First-principles data

Crystal & Space group & Case & Method & Result & experimental value \\
\hline
CdLa$_{2}$S$_{4}$ & I$\bar{4}$2d, tetragonal & - & r2SCAN+rVV10 & magnetic moment 0.00 Bohr magnetons per atom & - \\
LiO$_{6}$TaTe & R3, rhombohedral & - & r²SCAN & magnetic moment 0.00 Bohr magnetons per atom & - \\
γ-Ca$_{3}$O$_{8}$P$_{2}$ & - & - & HSE06, on the structure from r2SCAN, of the electrons alone, at long wavelengths & refractive index n (HSE06) 1.711; HSE06 birefringence 0.021 & refractive index = 1.706 (at 589 nm, along c, immersion method); Ca3O8P2 (α, P21/c): size of the birefringence = 0.003 \\
CaLuNi & Cmcm, orthorhombic & - & r²SCAN & average volume per atom 25.9 Å³ per atom & - \\
AuGeMg & Imm2, orthorhombic & spin-unpolarized & r²SCAN & E$_{form}$ -0.29 eV atom⁻¹ & - \\
Al$_{3}$GeKZn & Cmcm, orthorhombic & - & PBE & E$_{form}$ -0.03 eV atom⁻¹ & - \\
Tl2ICl & Fm-3m & - & r2SCAN+rVV10 & calculated direct band gap 2.00 eV & - \\
PdYb & P2$_{1}$3, cubic & - & r2SCAN+rVV10 & average volume per atom 20.9 Å³ per atom & PdYb (Pm-3m): volume = 20.48 Å³/atom (diffraction) \\